PET-MAD-S 1.6 (machine-learned potential) run on YFe2Si2 [I4/mmm, tetragonal] finished: V/N = 14.7 Å^3/atom
EAM (force field) run on Ta5W3 [Im-3m, cubic] finished: minimum optical phonon frequency ω_min at the Γ point (imaginary modes negative) = 84.37 1/cm
GGA-PBE run on SrCaRu2O6 [I-42m, tetragonal], biaxially strained by -1.5% in the (100) plane finished: V/N = 11.9 Å^3/atom
GGA-PBEsol run on CoNiPbS4 [Cm, monoclinic] finished: calculated density = 5.753 g/cm3, mean NN distance = 2.239 angstrom, cell parameter a = 11.52 angstrom, unit cell dimension b = 3.545 angstrom, c-axis lattice parameter = 6.590 angstrom, β angle of the conventional unit cell = 103.6 °
GGA-PBE run on NbMoO5 [Amm2, orthorhombic], -2.25% (001) biaxial strain, out-of-plane dimension fixed (remark: doubtful) finished: highest spin moment of any atom = 0.194 μB
GGA-PBE run on half-Heusler IrMnSb [F-43m] finished: density of states within about 0.2 eV of the Fermi energy = 0.507 states/eV per atom, mean Fermi speed = 4.107 10⁵ m/s, spin polarization ratio near the Fermi energy = 45.79 %, highest spin moment of any atom = 3.265 μB, G_Hill = 41.83 GPa, isotropic Young's modulus in the Voigt–Reuss–Hill (VRH) scheme = 113.0 GPa
r²SCAN+rVV10 run on Pb2MgF6 [I4/mmm, tetragonal] finished: V/N = 13.2 Å^3/atom
GGA-PBEsol run on Mn3O4 [Fdd2, orthorhombic] finished: V/N = 10.8 Å^3/atom [observed: Mn3O4 (I41/amd): volume = 11.25 Å³/atom (295 K, diffraction)]
PBE+D3 run on CuAu-ordered Ga2PAs, biaxially strained by -1.6% in the (001) plane finished: electron effective mass m* = 0.06 m_0
r2SCAN meta-GGA run on Pb2SbNbO6 [Amm2, orthorhombic] (remark: doubtful: it includes the strain energy of another functional's geometry) finished: ΔH_f = -1.77 eV per atom
SevenNet-0 (machine-learned potential) run on HfNbN2 [P-3m1, trigonal] finished: V/N = 11.3 Å^3/atom
GGA-PBEsol run on CsAuC2N2 [R-3, rhombohedral] finished: electron effective mass m* = 0.77 m_0